DFT results

## Al5 Cu1 H1 Mo2 (Pmm2)
r²SCAN results
volume per atom: 13.2 Å³/atom

## rutile SnO2 (P42/mnm)
HSE06 results
computed electronic band gap: 2.92 eV
experiment: band gap 3.8 eV (rutile, powder, UV-vis-NIR diffuse reflectance)

## WSe2 containing 10^20.7 Nb atoms/cm³, grown at 1100 °C and anion richness 0.7 (0 = anion-poor, 1 = anion-rich)
VASP (PBEsol with hybrid band edges) results
remark: an upper limit
common logarithm of the compensating charge per cubic centimetre: 12

## 4H-SiC crystal grown in hydrogen (10^−1 bar, 1900 °C, anion share 0.5) with Al incorporated at 10^18.85 cm⁻³
VASP (PBEsol with hybrid band edges) results
remark: hydrogen from H2 or its compound with the anion, whichever gives it the lower chemical potential
log10 hole carrier concentration (cm-3): 16.50
acceptor ionization energy: 0.354 eV
chemical potential excess over saturation: -0.762 eV

## Be1 Ra1 Se2 (P21/c)
r2SCAN+rVV10 results
net magnetization: 0.00 μ_B/atom

## Al2O3: α-Al2O3 with 1 Mg and 2 H added, and 1 Al removed, in charge state +1, structure c34080
Our DFT code (PBEsol) results
energy relative to the starting structure: -0.23 eV

## Ba1 Ga3 Ni2 (110) (Cmcm), spin-unpolarized
r²SCAN results
work function Φ: 2.61 eV

## Ca2 Si1 (P63/mmc)
r²SCAN results
net magnetization: 0.00 μ_B/atom